Q: What does HSE06 hybrid DFT give for SrInAlS4 (space group P4/nbm)?
A: The volume is 25.6 Å³ per atom.

Q: What does PET-MAD-S 1.6+D3(BJ) (machine-learned potential) give for ScOI (space group C2/m)?
A: The volume is 22.1 Å³ per atom.

Q: What does rev-vdW-DF2 give for VPt4S6Se4 (space group P3m1)?
A: The volume is 19.1 Å³ per atom.

Q: What does r2SCAN meta-GGA give for ZnTe (space group P63/mmc) (remark: doubtful: it relaxed to a cell whose proportions differ from the given one's by over 8%)?
A: The volume is 30.2 Å³ per atom.
Experiment gives ZnTe (F-43m) a volume of 28.08 Å³/atom (diffraction).

Task: estimate the DFT (PBEsol) result for Ga3AlN3P (space group R3m) (biaxially strained by -1.5% in the (0001) plane).
Answer: volume 12.8 Å³ per atom

Task: estimate the MACE-MPA-0 (machine-learned potential) result for Ba2SrRuSe6 (space group R-3).
Answer: volume 29.9 Å³ per atom

Task: estimate the r2SCAN meta-GGA result for ZrPd2Cu (space group I4/mmm) (-1.5% biaxial strain in the (110) plane).
Answer: volume 15.3 Å³ per atom

Task: estimate the r2SCAN meta-GGA result for ordered Sc0.25Al0.75N (space group Amm2) (C2-ordered).
Answer: volume 11.4 Å³ per atom